Simulation summary

r2SCAN+rVV10 predicts that spinel ZnCr2Se4 has a mean atomic volume of 20.6 A^3/atom.
PBE0 gives CaCuP2O7 in P21/c a clamped-ion dielectric permittivity ε(∞) of 2.79.
r2SCAN0 gives wolframite-type NiWO4 a computed energy gap of 5.42 eV. As measured, it has an optical gap of 3.0 eV (from a Tauc plot that assumes an indirect gap, at room temperature, by optical absorption, on a platelet of compacted powder).
PBE gives CuSiO3·H2O in R-3 a mean atomic volume of 10.3 A^3/atom. Experimentally, it has a volume of 9.99 Å³/atom (diffraction).
vdW-DF2 gives MnI2 in P-3m1 a computed energy gap of 1.52 eV. When MnI2 (P-3m1) is measured, the band gap is 4.4 eV (film, 1 layer, scanning tunnelling microscopy and spectroscopy).
HSE06 gives Heusler Ru2TiSi a unit cell dimension a of 5.936 Å. Experimentally, Ru2TiSi (Fm-3m) has a = 5.96 Å (L2_1, powder, XRD Rietveld refinement).
LAK gives zinc blende InAs an aggregate shear modulus of 29.0 GPa, a polycrystalline elastic modulus E of 73.4 GPa, an aggregate Poisson's ratio of 0.265, an elastic stiffness c11 of 78.6 GPa, an elastic stiffness c12 of 38.8 GPa and an elastic stiffness c13 of 38.8 GPa. Experimentally, it has a shear modulus of 28 GPa, a Young's modulus of 76 GPa (polycrystal), a Poisson's ratio of 0.28 (polycrystal), a C11 of 83.4 GPa (zincblende) and a C12 of 45.26 GPa.
HSE06+D3 predicts that monoclinic GaTe in C2/m has a formation energy per atom of -0.40 eV per atom. As measured, GaTe (C2/m) has a formation enthalpy of -78.8 kJ/mol, or -0.40835 eV/atom (298 K, calorimetry).
rev-vdW-DF2 gives defect chalcopyrite ZnGa2Se4 in I-4 a unit cell dimension a of 5.559 Å and a length of lattice vector c of 10.969 Å. Experiment gives ZnGa2Se4 (I-4) a = 5.496, c = 10.99 Å (thiogallate).
RPBE gives bixbyite-type Tm2S3 a mean atomic volume of 25.5 A^3/atom. Experimentally, it has a volume of 24.35 Å³/atom (diffraction).
r2SCAN0 gives Sr2CuO2Cl2 in I4/mmm a mean atomic volume of 17.5 A^3/atom. As measured, it has a volume of 17.63 Å³/atom (diffraction).
MS2 predicts that ulexite (NaCaB5O6(OH)6·5H2O) has an aggregate shear modulus of 16.9 GPa, a polycrystalline elastic modulus E of 43.7 GPa, an aggregate Poisson's ratio of 0.294, an elastic stiffness c11 of 72.4 GPa, an elastic stiffness c12 of 17.2 GPa and an elastic stiffness c13 of 18.5 GPa.
r2SCAN+D3 predicts that scheelite-type NaIO4 in I41/a has a formation energy per atom of -0.73 eV per atom. When it is measured, the formation enthalpy is -429.3 kJ/mol (298.15 K).
HISS predicts that Pb2NbO2(SeO3)2Cl in P21 (on the r2SCAN structure) has a computed direct gap Eg^dir of 4.34 eV.
BEEF-vdW predicts that YbVO4 in I41/amd has a formation energy per atom of -2.71 eV per atom.
PBE gives RbC8 in Fddd a unit cell dimension a of 4.970 Å, a lattice constant b of 8.608 Å and a length of lattice vector c of 23.129 Å. In the lab, it shows a = 4.926, b = 8.532, c = 22.471 Å (X-ray diffraction, on the paper's own axes).
r2SCAN+D3 predicts that half-Heusler TiNiSb has a spin contribution to the Ti magnetic moment of 0.41 μB.
PBE+D3 predicts that Heusler Pd2TiSn in Fm-3m has a mean atomic volume of 16.3 A^3/atom.
r2SCAN+rVV10 gives Th3Si2 in P4/mbm a mean atomic volume of 25.4 A^3/atom. As measured, it has a volume of 25.50 Å³/atom (diffraction).
r2SCAN+D3 gives CdSnP2 chalcopyrite a mean atomic volume of 25.1 A^3/atom.
revPBE+D3 gives cubic Laves phase ZrCo2 a formation energy per atom of -0.38 eV per atom. In the lab, it shows a formation enthalpy of -0.371 eV/atom (298 K, direct synthesis calorimetry).
RPBE predicts that Nb3Br8 in R-3m (remark: it relaxed far from the starting structure) has a mean atomic volume of 34.0 A^3/atom. When Nb3Br8 (R-3m) is measured, the volume is 25.64 Å³/atom (diffraction).
HSEsol gives CaB3O3(OH)5·4H2O in P21/c a computed direct gap Eg^dir of 6.92 eV.
PBEsol predicts that rutile ZnF2 in P42/mnm has a clamped-ion dielectric permittivity ε(∞) of 2.61.